Computed values

Task: estimate the AM05 result for AuAg2In [#139].
Answer: DOS within ~0.2 eV of EF 0.291 states/eV per atom and Fermi-surface average of vF 11.40 10⁵ m/s

Task: estimate the GGA-PBEsol result for Cd3S2Se [#71] (at 0.5 GPa).
Answer: DOS within ~0.2 eV of EF 0.171 states/eV per atom

Task: estimate the SCAN+rVV10 result for Ti2VC [#194].
Answer: DOS within ~0.2 eV of EF 1.012 states/eV per atom

Task: estimate the GGA-PBEsol result for Zr2SnC MAX phase [#194].
Answer: DOS within ~0.2 eV of EF 0.393 states/eV per atom

Task: estimate the optB88-vdW result for Pd3WSe5 [#146].
Answer: DOS within ~0.2 eV of EF 0.483 states/eV per atom

Task: estimate the rVV10 result for MoOBr2I2 [#12] (+1.5% biaxial strain in the (001) plane, other dimensions held).
Answer: DOS within ~0.2 eV of EF 0.318 states/eV per atom, energy relative to the unstrained structure 5.082 meV per atom and average in-plane normal stress (+ tensile, − compressive) 1.872 GPa

Task: estimate the HSE result for MgHfCoGa [#216] (on the lattice of MgHfRhGa).
Answer: DOS within ~0.2 eV of EF 0.240 states/eV per atom, spin polarisation of the electronic states near the Fermi level -28.45 % and highest spin moment of any atom 1.927 μB

Task: estimate the PBEsol+SOC result for Mn2Bi [#129] (remark: not the ground state).
Answer: DOS within ~0.2 eV of EF 1.143 states/eV per atom, highest spin moment of any atom 2.906 μB and magnitude of the largest atomic orbital magnetic moment 0.042 μB

Q: What does r²SCAN give for Ta6BSi2 [P-62m]?
A: The DOS within ~0.2 eV of EF is 0.957 states/eV per atom.

Q: What does AM05 give for Ag2Au [#139]?
A: The DOS within ~0.2 eV of EF is 0.283 states/eV per atom and the Fermi-surface average of vF is 11.62 10⁵ m/s.

Q: What does LDA give for Pb7Sn3 [#12] (+2% biaxial strain in the (001) plane, other dimensions held)?
A: The DOS within ~0.2 eV of EF is 0.497 states/eV per atom.

Q: What does r²SCAN give for Nb2W5 [R-3m]?
A: The DOS within ~0.2 eV of EF is 0.374 states/eV per atom.

Q: What does HSE give for Sc3Pt2In [#123]?
A: The DOS within ~0.2 eV of EF is 0.401 states/eV per atom, the G_VRH is 45.80 GPa, the Young's modulus (Voigt–Reuss–Hill average) is 119.7 GPa, the C11 is 171.4 GPa, the C12 is 82.51 GPa and the C13 is 83.51 GPa.

Q: What does GGA-PBEsol give for Cu2Au [#71]?
A: The DOS within ~0.2 eV of EF is 0.276 states/eV per atom, the Fermi-surface average of vF is 9.919 10⁵ m/s, the isotropically averaged Drude plasma energy is 7.818 eV and the directionally averaged resistivity–mean free path product is 8.787 10⁻¹⁶ Ω m².

Q: What does r²SCAN give for IrCo2Al3 [Cmmm]?
A: The DOS within ~0.2 eV of EF is 0.377 states/eV per atom, the isotropically averaged Drude plasma energy is 3.803 eV and the directionally averaged resistivity–mean free path product is 20.30 10⁻¹⁶ Ω m².

Measurements on Mo (Im-3m) find a product of resistivity and mean free path of 6.2 10⁻¹⁶ Ω m² (film, 295 K, by Fuchs' model, Fuchs-Sondheimer fit of resistivity against thickness). Measurements on unstrained Mo (Im-3m) find a plasma energy of 7.2 eV (295 K, Drude fit), a plasma energy of 5.78 eV (from infrared Drude fit, optical) and a plasma energy of 7.46 eV (Drude fit by eye to infrared optical constants).
Task: estimate the r²SCAN result for Mo (-0.8% biaxial strain in the (111) plane).
Answer: DOS within ~0.2 eV of EF 0.565 states/eV per atom, Fermi-surface average of vF 8.489 10⁵ m/s, isotropically averaged Drude plasma energy 8.792 eV, intraband plasma energy for polarisation parallel to the basal plane 8.790 eV, c-axis Drude plasma frequency 8.796 eV and directionally averaged resistivity–mean free path product 6.120 10⁻¹⁶ Ω m²